Simulation summary

With hybrid DFT (HSE06), we obtain for La4Ti5Si4O22 (No. 12) a volume of 12.1 Å³ per atom.

With DFT (r2SCAN), we obtain for zinc-blende ZnPo a volume of 31.6 Å³ per atom. In the lab, it shows a volume of 31.39 Å³/atom (diffraction).

With DFT (r2SCAN), we obtain for gamma-Nb4N3 a volume of 11.9 Å³ per atom.

With DFT (r2SCAN), we obtain for Ba2HfTiO6 (No. 123) a volume of 13.6 Å³ per atom.

With r²SCAN+rVV10, we obtain for titanite-type CaAlTaO5 a volume of 12.4 Å³ per atom. In the lab, CaAlTaO5 (P21/c) shows a volume of 12.47 Å³/atom (170 K, diffraction).

Calculations on Ce2Pt8P (Amm2) with DFT (r2SCAN) yield a volume of 18.4 Å³ per atom.

With DFT (r2SCAN), we obtain for La2ZnO4 (No. 62) a volume of 17.2 Å³ per atom.

With DFT (r2SCAN), we obtain for AgAlCr4Se8 (No. 216) a volume of 21.5 Å³ per atom.

With hybrid DFT (HSE06), we obtain for Li2SnTeO6 (Pnn2) a volume of 10.9 Å³ per atom. In experiments on Li2SnTeO6 (Pnn2), the volume is 10.89 Å³/atom (diffraction).

Calculations on AlTa2Se6 (No. 12) with r²SCAN+rVV10 yield a volume of 23.2 Å³ per atom.

With DFT (r2SCAN), we obtain for MgZn4Se5 (I-4) a volume of 23.4 Å³ per atom.

With DFT (r2SCAN), we obtain for Sc3PdCu8 (No. 166) a volume of 14.5 Å³ per atom.

With DFT (r2SCAN), we obtain for SrHf(BO3)2 (No. 148) a volume of 12.1 Å³ per atom.

With DFT (r2SCAN), we obtain for Ca2ZrO4 (No. 55) a volume of 13.2 Å³ per atom.

With hybrid DFT (HSE06), we obtain for MgTiN2 (I41/amd) a volume of 9.6 Å³ per atom.

With r²SCAN+rVV10, we obtain for Cd3Te2S (No. 156) a volume of 31.2 Å³ per atom.

With DFT (r2SCAN), we obtain for Ag2GaAlSe4 (No. 82) a volume of 24.7 Å³ per atom.

Calculations on α-LiAlH4 with DFT (r2SCAN) yield a volume of 11.2 Å³ per atom. Experiment gives it a volume of 11.47 Å³/atom (diffraction).

Calculations on CdCo2O4 (Fd-3m) with r²SCAN+U yield a volume of 10.4 Å³ per atom.

Calculations on Fe5SiO8 (No. 14) with r²SCAN+U yield a volume of 10.6 Å³ per atom.

With r²SCAN+rVV10, we obtain for AgIn2PS2 (No. 119) a volume of 24.7 Å³ per atom.

With DFT (r2SCAN), we obtain for Mn3Au5 (No. 12) a volume of 16.8 Å³ per atom.

With DFT (r2SCAN), we obtain for NaLaScSbO6 (No. 7) a volume of 12.6 Å³ per atom.

With r²SCAN+rVV10, we obtain for In5Bi3 (No. 140) a volume of 28.3 Å³ per atom.